compound; space group; case; experiment; theory; remark; result
YTi3Mo2Fe12; P-62m; double counting: fixed, bands: pbesol, kelvin: 600; -; PBEsol+DMFT at 600 K with a fixed double counting; -; relative DMFT spectral weight of the magnetic ions at the poorer gap edge (taken as 0 for no gap or a gap set by a wide band) 0.00 %
rock salt tin selenide (3 1 1) surface; -; -; -; r2SCAN+rVV10; -; specific surface energy 0.35 J m⁻²
Li12AgTi5Si6O29; Cmm2; -; -; r2SCAN meta-GGA; -; heat of formation -2.80 eV per atom
triclinic ordered Sn₀.₈Si₀.₂; P1̄, no. 2; -; -; r2SCAN meta-GGA; -; V/N 31.7 Å³ per atom
Zr6Ta2WTc7C8; Pmm2; (010) surface; -; r2SCAN meta-GGA; -; specific surface energy 1.97 J m⁻²
orthorhombic cobalt trifluoride; Cmmm, no. 65; -; CoF3 (R-3c): Néel temperature = 460 K; HSE06 fit to orders, Monte Carlo; classical, and 756 K with the quantum factor; Néel temperature TN from a fit to HSE06 energies of magnetic orderings 504 K
tetragonal Mn₂YGeSi; I4mm, no. 107; -; -; r2SCAN meta-GGA; -; total magnetic moment per atom 0.00 μB per atom
orthorhombic MgCs₂Ge₄ (1 3 0) surface; Cmcm, no. 63; -; -; r2SCAN meta-GGA; perhaps lowered by a distortion; specific surface energy 0.24 J m⁻²
orthorhombic GaRh₄CoFe₆; Pmmm, no. 47; -; -; r2SCAN meta-GGA; -; total magnetic moment per atom 1.96 μB per atom
tetragonal GaCuPt₂Fe₄ (0 0 1) surface; I4/mmm, no. 139; -; -; r2SCAN meta-GGA; -; specific surface energy 2.13 J m⁻²
orthorhombic Mo₄AlLiO₈; Pmc2₁, no. 26; -; -; r2SCAN+U; -; heat of formation -2.20 eV per atom
RbHg2O2; P-1; -; -; HSE06 hybrid DFT; -; "calculated minimum direct band gap 2.78 eV; calculated band gap including spin-orbit coupling 2.53 eV"
orthorhombic AlRh₂Fe₂Mn₂B₂; Cmmm, no. 65; -; -; r2SCAN meta-GGA; -; B0 214 GPa
tetragonal Al₂Fe₄MoTa; P4/mmm, no. 123; -; -; r2SCAN meta-GGA; -; V/N 13.1 Å³ per atom
triclinic Sn₃In₂Si₂; P1̄, no. 2; -; -; r2SCAN meta-GGA; -; heat of formation 0.08 eV per atom
MgSc3GeN5; P2/m; -; -; r2SCAN meta-GGA; -; "ρ_calc 4.35 g cm⁻³; E_compound − E_competing phases 79 meV/atom; cohesion energy 5.68 eV per atom"
monoclinic TiGaBiS₅; P2₁/m, no. 11; -; -; r2SCAN+rVV10; -; "ρ_calc 4.37 g cm⁻³; E_compound − E_competing phases 69 meV/atom; cohesion energy 4.13 eV per atom"
monoclinic CuAs₂O₆; C2/m, no. 12; -; -; r2SCAN+U; -; heat of formation -1.27 eV per atom
orthorhombic WFe₂O₆; Cmc2₁, no. 36; -; WFe2O6 (Pbcn): volume = 10.59 Å³/atom (diffraction); r2SCAN+U; -; V/N 14.5 Å³ per atom
rhombohedral Al₃PtFe₃Si; R3, no. 146; -; -; r2SCAN meta-GGA; -; total magnetic moment per atom 0.68 μB per atom
monoclinic Co₂GeO₅; C2/m, no. 12; -; -; r2SCAN+U; -; "largest site-resolved magnetic moment 2.73 Bohr magnetons; μ_0M_s 0.00 T; energy by which FM order is favored over the best competing order -101 meV per magnetic atom"
triclinic SrInO₄N; P1, no. 1; -; -; r2SCAN meta-GGA; -; heat of formation -1.58 eV per atom
tetragonal tellurium dioxide (3 1 2) surface; I4̄2d, no. 122; -; -; r2SCAN+rVV10; -; specific surface energy 0.50 J m⁻²
HfNbMn3Ga; P63mc; (0001) surface; -; r2SCAN meta-GGA; -; specific surface energy 2.02 J m⁻²
monoclinic InMgSi; P2₁/c, no. 14; -; -; r2SCAN meta-GGA; -; V/N 22.1 Å³ per atom
monoclinic TiZr₂O₆; P2₁/c, no. 14; -; -; r2SCAN meta-GGA; -; V/N 11.5 Å³ per atom
tetragonal AlCoMn; P4mm, no. 99; -; -; r2SCAN meta-GGA; -; heat of formation -0.35 eV per atom
tetragonal Mo₂Hf₄La; P4/nmm, no. 129; -; -; r2SCAN meta-GGA; the magnetic order is undecided; total magnetic moment per atom 0.02 μB per atom
trigonal NiCo₂; P3̄m1, no. 164; -; -; r2SCAN+rVV10; -; "ρ_calc 9.30 g cm⁻³; E_compound − E_competing phases 36 meV/atom; cohesion energy 4.95 eV per atom; total DOS at the Fermi energy 0.80 per eV per atom"
Y2TaO5; P-1; -; -; r2SCAN meta-GGA; -; heat of formation -3.40 eV per atom
tetragonal ZrMgN₂; I4₁/amd, no. 141; -; -; HSE06 hybrid DFT; -; "calculated minimum direct band gap 1.60 eV; calculated band gap including spin-orbit coupling 1.57 eV"
RbNa(NO3)2; Pc; start: r²SCAN; -; G0W0@r2SCAN; -; "smallest direct quasiparticle gap from G0W0 on top of r2SCAN 7.91 eV; direct QP gap minus fundamental QP gap (G_0W_0 from r2SCAN) 0.03 eV"